[HSE06+D3] In(TeO3)Br (P21/c): average volume per atom = 16.9 Å³/atom
[r2SCAN+rVV10] LiPt (Pm-3m): average volume per atom = 12.3 Å³/atom [lab value: LiPt (P-6m2): volume 13.62 Å³/atom (diffraction)]
[r2SCAN+rVV10] KIr2P2 (I4/mmm): average volume per atom = 19.8 Å³/atom
[GGA-PBEsol] MgMo2B2 (P4/mbm): average volume per atom = 11.2 Å³/atom
[r2SCAN+rVV10] CsHf2N3 (P63/mmc): average volume per atom = 15.1 Å³/atom
[r²SCAN] Pb8Zn3F22 (P21/c): average volume per atom = 14.8 Å³/atom
[r²SCAN] ZrTiN2 (R-3m): average volume per atom = 10.8 Å³/atom
[r²SCAN] PaRu3B (Pm-3m): average volume per atom = 14.5 Å³/atom